{"compound": "mcbirneyite (Cu3V2O8)", "method": "PBEsol", "unit-cell parameter a [angstrom]": 5.101, "lattice constant b [angstrom]": 5.308, "lattice parameter c [angstrom]": 6.546, "observed": "a = 5.185, b = 5.345, c = 6.51 Å (triclinic, powder XRD, on the paper's own axes)"}
{"compound": "La2Cu2Ga", "space_group": "#127", "system": "(1 0 1) facet, d_slab = 7.0 Å", "method": "r2SCAN", "work function Φ [eV]": 2.83}
{"compound": "CoO", "space_group": "#186", "method": "PBEsol", "remark": "not the ground state", "largest single-site spin moment (m_max) [μ_B]": 1.018, "observed": "CoO (NaCl type, Fm-3m): ordered moment = 3.8 μB (for Co, extrapolated to 0 K)"}
{"compound": "tetragonal zircon BiVO4", "space_group": "I41/amd", "system": "P substituting for V, 25% P", "method": "HISS", "calculated maximum gap around the Fermi energy [eV]": 4.694, "calculated energy of the lowest unoccupied state relative to the highest occupied state [eV]": 4.694}
{"compound": "Cd2SeTe", "space_group": "#31", "system": "(1 1 0) facet, d_slab = 8.0 Å", "method": "LDA", "remark": "doubtful: it includes the strain energy of another functional's geometry", "γ_surf [J m⁻²]": 0.61}
{"compound": "Ti5Ru3", "space_group": "#123", "method": "PET-MAD-S 1.6 (machine-learned potential)", "lowest zone-center optical phonon frequency (negative if imaginary) [cm^-1]": 81.06}
{"compound": "Ir2NiGe4", "system": "(001) thin film, film thickness ~11 Å, plane indexed on the ordered lattice", "method": "HSE06", "calculated bandgap [eV]": 0.00}
{"compound": "VCu5Al2", "space_group": "Pmmm", "system": "neutral Cu-on-V antisite, 32-atom cell, from the pure elements", "method": "r²SCAN+rVV10", "energy of formation [eV]": 0.08}